| compound | symmetry | system | theory | result | measured |
|---|---|---|---|---|---|
| Mg2OS | P-6m2 | at 10 GPa | DFT-PBEsol | unit cell dimension a 3.188 Å; lattice constant c 5.624 Å; ρ_calc 3.242 g cm⁻³; average distance from each atom to its closest neighbor 2.274 Å; mean Mg-site bond distance (CN = 6) 2.319 Å | - |
| Sc2LuAlO6 | P-6m2 | - | DFT-r2SCAN | unit cell dimension a 3.422 Å; lattice constant c 11.78 Å; ρ_calc 5.392 g cm⁻³; average distance from each atom to its closest neighbor 2.007 Å; minimum distance from Al to its nearest neighbors 1.798 Å; distance from Al to its farthest first-shell neighbor 1.976 Å | - |
| TiMoNb3Ru5 | Pm | +2% uniaxial strain along [100] | DFT-PBE | unit cell dimension a 7.043 Å; unit-cell edge length b 3.030 Å; lattice constant c 7.357 Å; ρ_calc 9.872 g cm⁻³; average distance from each atom to its closest neighbor 2.636 Å; minimum distance from Mo to its nearest neighbors 2.558 Å | - |
| KMgYN2 | P-4m2 | - | DFT-PBEsol | unit cell dimension a 4.109 Å; lattice constant c 6.290 Å; ρ_calc 2.820 g cm⁻³; average distance from each atom to its closest neighbor 2.399 Å; minimum distance from Mg to its nearest neighbors 2.233 Å; distance from Mg to its farthest first-shell neighbor 2.233 Å | - |
| Os3NiSb3As5 | Pm | -2% biaxial strain in the (001) plane | DFT-PBE | unit cell dimension a 5.507 Å; unit-cell edge length b 3.108 Å; lattice constant c 12.94 Å; ρ_calc 10.27 g cm⁻³; average distance from each atom to its closest neighbor 2.496 Å; minimum distance from As to its nearest neighbors 2.407 Å | - |
| cubic cesium lead trichloride | Pm-3m | +0.8% biaxial strain in the (111) plane | DFT-PBEsol | unit cell dimension a 5.623 Å; ρ_calc 4.172 g cm⁻³; average distance from each atom to its closest neighbor 3.039 Å; minimum distance from Cl to its nearest neighbors 2.811 Å; distance from Cl to its farthest first-shell neighbor 2.811 Å; out-of-plane strain normal to (111) -1.106 % | unstrained CsPbCl3 (cubic perovskite, Pm-3m): a = 5.599 Å (above 47 C), density = 4.168 g/cm³ (323 K, X-ray) |
| W2Co3P | P6_3/mmc | - | DFT-PBE | unit cell dimension a 4.750 Å; lattice constant c 7.300 Å | - |
| WTaCN | Pm | +3% biaxial strain in the (001) plane | DFT-r2SCAN | unit cell dimension a 5.215 Å; unit-cell edge length b 3.013 Å; lattice constant c 11.39 Å; ρ_calc 14.51 g cm⁻³; average distance from each atom to its closest neighbor 2.211 Å; minimum distance from W to its nearest neighbors 2.166 Å | - |
| BaCaTi2O6 | Imm2 | +2% biaxial strain in the (100) plane | DFT-PBEsol | unit cell dimension a 5.511 Å; unit-cell edge length b 7.958 Å; lattice constant c 5.761 Å; ρ_calc 4.852 g cm⁻³; average distance from each atom to its closest neighbor 2.016 Å; minimum distance from O to its nearest neighbors 1.845 Å | - |
| BiNbO4 (bismuth niobate) | P-4m2 | - | DFT-PBEsol | unit cell dimension a 3.575 Å; lattice constant c 5.761 Å; ρ_calc 8.253 g cm⁻³; average distance from each atom to its closest neighbor 2.121 Å; d_min(Bi–any atom) 2.250 Å | BiNbO4 (phase not stated): density = 7.297 g/cm³ (from XRD lattice parameters) |
| Pb3P2As4Cl4 | P3m1 | at 4 GPa | rev-vdW-DF2 | unit cell dimension a 6.191 Å; lattice constant c 9.187 Å; ρ_calc 6.127 g cm⁻³; average distance from each atom to its closest neighbor 2.405 Å; minimum distance from Cl to its nearest neighbors 2.147 Å; distance from Cl to its farthest first-shell neighbor 2.595 Å | - |
| VSnS4 | Cmmm | - | DFT-PBEsol | unit cell dimension a 8.041 Å; unit-cell edge length b 8.058 Å; lattice constant c 3.734 Å; ρ_calc 4.090 g cm⁻³; average distance from each atom to its closest neighbor 2.373 Å; minimum distance from V to its nearest neighbors 2.337 Å | - |
| MnP-type nickel germanide | - | - | DFT-PBE | unit cell dimension a 5.392 Å; unit-cell edge length b 3.484 Å; lattice constant c 5.837 Å; ρ_calc 7.954 g cm⁻³; average distance from each atom to its closest neighbor 2.353 Å; minimum distance from Ni to its nearest neighbors 2.353 Å | a = 5.4, b = 3.45, c = 5.85 Å (powder, X-ray diffraction, on the paper's own axes) |
| TiCd2 | P6_3/mmc | - | DFT-PBEsol | unit cell dimension a 5.536 Å; lattice constant c 8.775 Å; ρ_calc 7.777 g cm⁻³; average distance from each atom to its closest neighbor 2.839 Å | - |
| HgBe3S4 | Pm | at 4.5 GPa | DFT-PBEsol | unit cell dimension a 5.877 Å; unit-cell edge length b 3.463 Å; lattice constant c 6.218 Å; ρ_calc 4.670 g cm⁻³; average distance from each atom to its closest neighbor 2.110 Å | - |
| In2AlGaP3As | Pmm2 | at 2 GPa | DFT-PBE | unit cell dimension a 4.050 Å; unit-cell edge length b 8.078 Å; lattice constant c 5.746 Å; ρ_calc 4.365 g cm⁻³; average distance from each atom to its closest neighbor 2.436 Å; minimum distance from In to its nearest neighbors 2.531 Å | - |